DFT results

Formula, Space group, System, Method, Remark, Result, experiment
Pr2Sm3Sn4 (100) surface, "P21/c, no. 14", -, DFT-r2SCAN, -, work function 4.42 eV, -
LiNO3, R-3c, -, the RPA on formation and cohesion (on r2SCAN's orbitals), -, cohesive energy by the RPA 3.67 eV per atom; formation energy by the RPA -0.959 eV per atom, "formation enthalpy -482.3 kJ/mol (trigonal, 298 K)"
Ti4CO5, "C2/m, no. 12", -, "PBEsol+DMFT at 600 K, paramagnetic", -, "mass enhancement by DMFT 1.20; electronic heat capacity coefficient γ by DMFT, per formula unit 12.4 mJ/(mol K²); instantaneous local moment by DMFT 1.389 μB; lasting local moment by DMFT 0.11 μB; paramagnet's gap by DMFT 0.0 eV", -
Ca4PI5, C2/m, -, diffusion Monte Carlo on cohesion (with LDA's fixed nodes), -, cohesive energy by diffusion Monte Carlo 3.53 eV per atom, -
Cu4TiS4, "I-42m, no. 121", -, DFT-HSE06, -, computed least direct gap 2.77 eV, -
Rb2TeSe4 (110) surface, "C2/m, no. 12", -, r2SCAN+rVV10, -, surface energy 0.26 J/m2, -
Ag2HgGeSe2S2, "C2, no. 5", -, r2SCAN+rVV10, -, magnetic moment 0.00 μB/atom, -
Hg3Bi4Sb2, P-1, (100) surface, r2SCAN+rVV10, -, surface energy 0.50 J/m2, -
Mn2ZnN (010) surface, "Cmcm, no. 63", -, DFT-r2SCAN, -, surface energy 1.31 J/m2, -
Mg2BN2Br, "R-3m, no. 166", -, DFT-r2SCAN, -, shear modulus 36 GPa; Young's modulus 93 GPa, -
L12 ZrRh3, Pm-3m, -, DFT-r2SCAN, -, volume 15.2 Å³/atom, volume 14.68 Å³/atom (diffraction)
Mg4MnB10, "P6/mmm, no. 191", -, DFT-r2SCAN, the magnetic order is undecided, magnetic moment 0.00 μB/atom, -